DFT results

WNbSSe3 in C2/m by r2SCAN+D3(BJ) -> density of states within about 0.4 eV of the Fermi level 0.528 states/eV per atom
Cu4In3Bi in Cm, monoclinic by DFT-PBEsol -> density of states within about 0.4 eV of the Fermi level 0.353 states/eV per atom, energy relative to the Pmm2 order -5.441 meV/atom
Mo3WTi2C6 in P-3m1 by sX-LDA -> density of states within about 0.4 eV of the Fermi level 0.394 states/eV per atom
Pt3PdSe8 in P2/m, monoclinic by GFN1-xTB (tight binding) -> density of states within about 0.4 eV of the Fermi level 0.189 states/eV per atom
MgLaYAl in P42/mmc by DFT-PBEsol -> density of states within about 0.4 eV of the Fermi level 0.796 states/eV per atom, energy relative to the F-43m order 18.82 meV/atom
MnSb4 in Fmmm, orthorhombic by DFT-PBEsol -> density of states within about 0.4 eV of the Fermi level 0.667 states/eV per atom, largest spin moment on one atom 2.839 μB
WCr2PtC in P4/mmm, +0.5% biaxial strain in the (001) plane by AM05 -> density of states within about 0.4 eV of the Fermi level 0.967 states/eV per atom, largest spin moment on one atom 1.160 μB
GePbC2 in P3m1, trigonal, 4 GPa by r2SCAN+rVV10 -> density of states within about 0.4 eV of the Fermi level 0.110 states/eV per atom
MnPt3 in P4/mmm, tetragonal, +1.6% (001) biaxial strain by DFT-PBEsol -> density of states within about 0.4 eV of the Fermi level 0.906 states/eV per atom, largest spin moment on one atom 3.293 μB, mean in-plane stress, positive in tension 4.949 GPa [lab value: unstrained MnPt3 (Pm-3m): ordered moment 3.6 μB (for Mn, 77 K, neutron diffraction with magnetization)]
Ca2ZrPt7P3 in I-4m2 by HSEsol -> density of states within about 0.4 eV of the Fermi level 0.260 states/eV per atom
MoWIr6Ge8 in R3, rhombohedral by DFT (LDA) -> density of states within about 0.4 eV of the Fermi level 0.490 states/eV per atom
MoMnAs in P4/nmm, tetragonal by EV93 -> density of states within about 0.4 eV of the Fermi level 0.656 states/eV per atom, largest spin moment on one atom 3.212 μB